First-principles data

Crystal & Symmetry & Case & Functional & Remark & V/N [Å³ per atom] & measured \\
\hline
C$_4$H$_6$N$_2$O$_4$ & P-1, triclinic & at 1 GPa & rVV10 & - & 8.4 & C4H6N2O4 (P-1) at ambient pressure: volume 9.08 Å³/atom (150 K, diffraction) \\
MgAl2SnO6 & P-3m1 & at 4.5 GPa & PET-OMat-S+D3(BJ) (machine-learned potential) & - & 10.8 & - \\
15R-ZnS & R3m & -0.75% uniaxial strain along [0001] & DFT-r2SCAN & - & 19.5 & unstrained ZnS (15-layer polytype, R3m): volume 19.85 Å³/atom (diffraction) \\
C$_{12}$Zr & Fm-3m, cubic & - & DFT-HSE06 & - & 6.9 & - \\
Ag$_3$Ba$_2$LiSn$_4$ & P-4m2, tetragonal & - & DFT-r2SCAN & - & 26.8 & - \\
BS$_2$SeY$_4$ & Cmmm, orthorhombic & - & DFT-PBEsol & - & 20.7 & - \\
Cu$_2$HfTe$_3$ & C2/m, monoclinic & -2.4% uniaxial strain parallel to [100] & DFT-r2SCAN & - & 24.7 & unstrained Cu2HfTe3 (C2/m): volume 24.42 Å³/atom (diffraction) \\
Sr4CaHg & P4/mmm & - & rev-vdW-DF2 & - & 43.1 & - \\
cubic LaAlO3 & Pm-3m & +1% biaxial strain in the (001) plane & DFT-PBEsol & - & 10.8 & unstrained LaAlO3 (Pm-3m): volume 11.08 Å³/atom (diffraction) \\
Ti2Rh4Ni2B & I4/mmm & - & BEEF-vdW & - & 13.1 & - \\
Sc2MnCuGa4 & Amm2 & - & SevenNet-l3i5 (machine-learned potential) & - & 16.4 & - \\
Ag$_3$BaO$_6$Pb$_2$ & C2/m, monoclinic & - & SOGGA & - & 15.5 & - \\
C$_{12}$H$_{18}$Cd$_2$Cl$_4$N$_6$Se$_2$ & P-1, triclinic & - & HSE06+D3 & - & 12.5 & - \\
ordered MnSe$_{0.5}$Te$_{0.5}$ & Pmmn, orthorhombic & - & DFT-PBEsol & not the ground state & 19.7 & - \\
C$_{14}$H$_{12}$Ag$_2$F$_6$N$_4$S$_4$ & P-1, triclinic & - & HSE06+D3(BJ) & doubtful: the cell isn't fully relaxed & 12.9 & - \\
IrO$_4$Sr$_2$ & P4/mmm, tetragonal & - & MACE-MPA-0 (machine-learned potential) & - & 16.7 & IrO4Sr2 (I41/acd): volume 13.89 Å³/atom (diffraction) \\
MgZn4STe4 & I-4m2 & +1.5% uniaxial strain along [110] & DFT-r2SCAN & - & 27.6 & - \\
Au$_5$Mn & Pmmn, orthorhombic & -1.2% isotropic strain within the (100) plane & SevenNet-0 (machine-learned potential) & - & 17.4 & - \\
AgCl$_6$RbSi & P312, trigonal & at 4 GPa & WC & - & 24.1 & - \\
ordered Ga$_{0.5}$Al$_{0.5}$As$_{0.125}$P$_{0.125}$Sb$_{0.75}$ & Cm, monoclinic & - & DFT-PBEsol & - & 27.1 & - \\
C$_8$H$_6$N$_2$O$_2$S$_4$ & P-1, triclinic & at 6 GPa & PET-OMAD-S+D3(BJ) (machine-learned potential) & - & 9.2 & C8H6N2O2S4 (P-1) at ambient pressure: volume 12.81 Å³/atom (298 K, diffraction) \\
ordered Sc$_2$Te$_{0.5}$Se$_{2.5}$ & C2, monoclinic & +3.6% uniaxial strain parallel to [100] & DFT-PBEsol & - & 24.8 & - \\
AgSn & R-3m, rhombohedral & - & DFT-r2SCAN & - & 21.9 & - \\
As$_2$NaO$_7$Sc & C2, monoclinic & +2% isotropic strain within the (001) plane & DFT-HSE06 & - & 13.5 & - \\